Computed values

We ran r2SCAN+D3(BJ)-ATM on CsHSe in P2₁/m and found that its static εr is 5.8.

We ran GGA-PBEsol on Ag₂CuTaTe₄ in P-42m (1.5 GPa) and found that its static εr is 9.5.

We ran GGA-PBEsol on BeCdGeO₄ in I-4 and found that its static εr is 8.5.

We ran r²SCAN on Be₂Zn₂Te₃S in Pm and found that its static εr is 10.1.

When CaLa₂O₄ in Fd-3m is calculated with GGA-PBEsol, the static εr is 17.8.

We ran r²SCAN on Mg₂CdTe₂Se in Cmc2₁ and found that its static εr is 8.1.

We ran r²SCAN on La₂HfZrO₇ in Cm (5 GPa) and found that its static εr is 26.9.

We ran r²SCAN on Na₄AuI₂Cl in P2/m and found that its static εr is 7.6.

When ScGaAl₂N₄ in Pmm2 (+2% (001) biaxial strain) is calculated with r²SCAN, the static εr is 10.0.

When GaAl2P3 in Imm2 (+1% uniaxial strain along [100]) is calculated with GGA-PBEsol, the static εr is 11.3.

When CsAuZnSe₂ in Cmme is calculated with GGA-PBEsol, the static εr is 11.0.

We ran r2SCAN+D3(BJ)-ATM on SOCl2 in P21/m and found that its static εr is 3.5.

We ran r²SCAN on Pb₂HfTiO₆ in R3 (in the Pb₂HfZrO₆ lattice) and found that its static εr is 22.4.

When BaCu₂HfS₄ in I222 (under uniaxial strain of +1.2% in the [100] direction) is calculated with r²SCAN, the static εr is 13.8.

We ran r²SCAN on Li₂ZrSe₃ in C2/m and found that its static εr is 27.9.

When SrCaMgPSb in Cmc21 is calculated with r²SCAN, the static εr is 14.4.

When Al₅P₂SbAs₂ in C2 is calculated with r²SCAN, the static εr is 10.4.

When AgAlSe₂ in P3m1 (in the AgAlS₂ lattice) is calculated with GGA-PBEsol, the static εr is 14.1.

When Ba₂GeO₄ in I4/mmm is calculated with r²SCAN, the static εr is 34.9.

When Ba₂MgS₂Br₂ in I4/mmm is calculated with GGA-PBEsol, the static εr is 14.4.

We ran GGA-PBEsol on delafossite CuAlO2 in R-3m (+1% biaxial strain in the (10-10) plane) and found that its static εr is 9.6. In the lab, unstrained CuAlO2 (R-3m) shows a static permittivity of 9.3 (single crystal, in the basal plane, infrared reflectance and fringe fit).

We ran GGA-PBEsol on B3As2Sb in Imm2 (-1.2% biaxial strain in the (010) plane) (remark: doubtful) and found that its static εr is 10.8.

We ran r²SCAN on Mg₂CdZnSe₄ in Cm and found that its static εr is 8.1.

When BeZnGe2As4 in I-4 is calculated with GGA-PBEsol (remark: doubtful), the static εr is 15.9.

We ran r²SCAN on Li₂InAlSe₄ in I-4 and found that its static εr is 7.7.

We ran r2SCAN+D3(BJ) on Na₂CdSiSe₄ in I-4 and found that its static εr is 8.7.

When MgCdO2 in R3m (at 2 GPa) is calculated with LDA (remark: doubtful), the static εr is 8.2.

We ran GGA-PBEsol on NaCdIrH6 in F-43m and found that its static εr is 20.4.

When ScRhZn4 in F-43m is calculated with r²SCAN (remark: doubtful), the static εr is 55.2.

When Cd₃S₂Se in Cmc2₁ is calculated with r²SCAN, the static εr is 9.3.

When Li₂Ba₂SbBi in P-6m2 is calculated with SG4 (remark: doubtful), the static εr is 28.2.

When SrSnSO₆ in P312 is calculated with GGA-PBEsol, the static εr is 11.1.